DFT results

* AuInCl4 (C2/m, no. 12), P = 2 GPa: HSE06 hybrid DFT calculated bandgap energy 2.3 eV
* anatase titanium dioxide, ε_[110] = +1%, uniaxial: DFT (PBE) calculated bandgap energy 2.0 eV; vs measured: unstrained TiO2 (anatase, I41/amd): band gap 3.2 eV
* LiCuB2C2 (Imm2, no. 44): DFT (PBE) calculated bandgap energy 0.0 eV
* alpha-NaS (P-62m): r2SCAN meta-GGA calculated bandgap energy 1.2 eV